Calculated properties

crystal, symmetry, theory, cell volume per atom [Å^3/atom], measured
rhombohedral Zn2AlCr3Te8, "R-3m, #166", DFT-r2SCAN, 27, -
Na2AuSb, Cmcm, HSEsol, 25, volume = 25.62 Å³/atom (diffraction)
Cs2FeVF6, C2, r²SCAN+U, 18, -
rhombohedral Cs3Sn3Bi, "R3c, #161", r²SCAN+rVV10, 47, -
tetragonal LaPdSi3, "I4mm, #107", DFT-r2SCAN, 18, -
rhombohedral Zn3CoScO6, "R3m, #160", r²SCAN+U, 11, -
thortveitite-type scandium pyrogermanate, "C2/m, #12", DFT-PBE, 13, -
chalcopyrite CuAlS2, I-42d, DFT-r2SCAN, 18, volume = 18.57 Å³/atom (diffraction)
tetragonal BaCu2O2, "I4_1/amd, #141", r²SCANh, 16, volume = 16.48 Å³/atom (diffraction)
orthorhombic V3BC2, "Cmcm, #63", DFT-PBE, 9, -
orthorhombic Fr2PdBr2Cl2, "Cmce, #64", r²SCAN+rVV10, 35, -
monoclinic TaVO4, "P2_1/c, #14", r²SCAN+rVV10, 11, -